CuHg2F8 (space group C2/m)
functional: HSE06 hybrid DFT
max abs(m) in Cu atomic spheres: 1.16 Bohr magnetons
max abs(m) in F atomic spheres: 0.15 Bohr magnetons

Mg2MoO6Ta (space group P2_1/m)
functional: HSE06 hybrid DFT
max abs(m) in Mo atomic spheres: 1.67 Bohr magnetons

Cl2FKMn (space group P4/mmm)
functional: HSE06 hybrid DFT
max abs(m) in Mn atomic spheres: 4.13 Bohr magnetons

AgCeI6 (space group P-1)
functional: HSE06 hybrid DFT
max abs(m) in Ag atomic spheres: 0.14 Bohr magnetons

BrCl7Ti3 (space group P1)
functional: HSE06 hybrid DFT
max abs(m) in Ti atomic spheres: 1.30 Bohr magnetons

Sr3AgO4 (space group P4/mmm)
functional: HSE06 hybrid DFT
max abs(m) in O atomic spheres: 0.46 Bohr magnetons
max abs(m) in Ag atomic spheres: 0.32 Bohr magnetons

CsF6PdSr (space group Imma)
functional: HSE06 hybrid DFT
max abs(m) in Pd atomic spheres: 0.61 Bohr magnetons

In2Se6Ti3 (space group P-1)
functional: HSE06 hybrid DFT
max abs(m) in Ti atomic spheres: 0.73 Bohr magnetons

CsFe2I8Li (space group P-3)
functional: HSE06 hybrid DFT
max abs(m) in Fe atomic spheres: 3.88 Bohr magnetons
max abs(m) in I atomic spheres: 0.13 Bohr magnetons

BaMn2O9P2 (space group C2)
functional: HSE06 hybrid DFT
max abs(m) in Mn atomic spheres: 3.25 Bohr magnetons

NiPd(NH3)4(C2O4)2·4H2O (space group I222)
functional: HSE06 hybrid DFT
max abs(m) in Ni atomic spheres: 1.73 Bohr magnetons

ordered Sc3Te0.5Se1.5 (space group P2_1/m)
functional: HSE06 hybrid DFT
max abs(m) in Sc atomic spheres: 0.23 Bohr magnetons

GaInMnO4 (space group Imma)
functional: HSE06 hybrid DFT
max abs(m) in Mn atomic spheres: 4.25 Bohr magnetons

F6KNiPb (space group P312)
functional: HSE06 hybrid DFT
max abs(m) in Ni atomic spheres: 1.79 Bohr magnetons
max abs(m) in Pb atomic spheres: 0.19 Bohr magnetons
max abs(m) in F atomic spheres: 0.13 Bohr magnetons

Ce5N6Y (space group C2/m)
functional: HSE06 hybrid DFT
max abs(m) in Ce atomic spheres: 0.86 Bohr magnetons

Co3NbO16P4 (space group Pm)
functional: HSE06 hybrid DFT
max abs(m) in Co atomic spheres: 3.05 Bohr magnetons
max abs(m) in O atomic spheres: 0.16 Bohr magnetons

FFeO4Sr3 (space group I4/mcm)
functional: HSE06 hybrid DFT
max abs(m) in Fe atomic spheres: 3.74 Bohr magnetons
max abs(m) in O atomic spheres: 0.18 Bohr magnetons

C16H16Au2Cl4CuN10 (space group C2/m)
functional: HSE06 hybrid DFT
max abs(m) in Cu atomic spheres: 0.75 Bohr magnetons

Rb2CoAuO4 (space group Amm2)
functional: HSE06 hybrid DFT
max abs(m) in Co atomic spheres: 1.69 Bohr magnetons

FMn6O11 (space group Amm2)
functional: HSE06 hybrid DFT
max abs(m) in Mn atomic spheres: 2.82 Bohr magnetons

CsCuF6Rb (space group C2)
functional: HSE06 hybrid DFT
max abs(m) in Cu atomic spheres: 0.53 Bohr magnetons
max abs(m) in F atomic spheres: 0.13 Bohr magnetons

FeO4P (space group C222_1)
functional: HSE06 hybrid DFT
max abs(m) in Fe atomic spheres: 3.89 Bohr magnetons
max abs(m) in O atomic spheres: 0.12 Bohr magnetons
expt.: FeO4P (Pnma): ordered moment 4.15 μB (for Fe, at 2 K, by neutron diffraction, on a powder)

Br6CsNiRh (space group P312)
functional: HSE06 hybrid DFT
max abs(m) in Ni atomic spheres: 1.65 Bohr magnetons

CaFeLaO6W (space group P1)
functional: HSE06 hybrid DFT
max abs(m) in Fe atomic spheres: 3.42 Bohr magnetons
max abs(m) in W atomic spheres: 0.39 Bohr magnetons